First-principles data

Fe2NCl (C2) / PBEsol / ρ_calc 5.320 g cm⁻³ / average nearest-neighbor distance 1.950 Å / lattice parameter a 4.921 Å / unit-cell edge length b 3.741 Å / lattice constant c 5.578 Å / angle between the a and c axes of the conventional cell 101.6 degrees
Cs₂RbInF₆ (Fm-3m, no. 225) / PBE / ρ_calc 4.280 g cm⁻³ / average nearest-neighbor distance 2.434 Å / lattice parameter a 9.656 Å / average Rb-site bond length (6 nearest neighbors) 2.718 Å
Sc₃InGaN₅ (R3m, no. 160) / PBE / ρ_calc 5.632 g cm⁻³ / average nearest-neighbor distance 2.242 Å / lattice parameter a 3.212 Å / lattice constant c 38.56 Å / average Ga-site bond length (6 nearest neighbors) 2.206 Å
AgCo3InBi (P-6m2) / PBE / ρ_calc 10.26 g cm⁻³ / average nearest-neighbor distance 2.626 Å / lattice parameter a 4.521 Å / lattice constant c 5.561 Å / d_avg (Co site to first-shell neighbours) 2.818 Å
Pd₇Al₂Ga₂ (P-6m2, no. 187) / PBE / ρ_calc 8.931 g cm⁻³ / average nearest-neighbor distance 2.571 Å / lattice parameter a 4.283 Å / lattice constant c 10.98 Å / d_avg (Pd site to first-shell neighbours) 2.777 Å
alumotantite (aluminium tantalate) / PBE / ρ_calc 7.313 g cm⁻³ / average nearest-neighbor distance 1.905 Å / lattice parameter a 4.511 Å / unit-cell edge length b 11.39 Å / lattice constant c 4.805 Å / shortest interatomic distance involving Al 1.894 Å [experiment: density = 7.47 g/cm³ (alumotantite), a = 4.473, b = 11.308, c = 4.775 Å (diffraction, on the paper's own axes)]
antiperovskite Sc3AlC (Pm-3m) / PBE / ρ_calc 3.143 g cm⁻³ / average nearest-neighbor distance 2.443 Å / lattice parameter a 4.512 Å / average Al-site bond length (12 nearest neighbors) 3.191 Å [experiment: a = 4.48 Å (perovskite)]
Pb₂HfSnO₆ (P4/mmm, no. 123) / PBE / ρ_calc 9.465 g cm⁻³ / average nearest-neighbor distance 2.237 Å / lattice parameter a 5.837 Å / lattice constant c 4.159 Å / average Sn-site bond length (6 nearest neighbors) 2.067 Å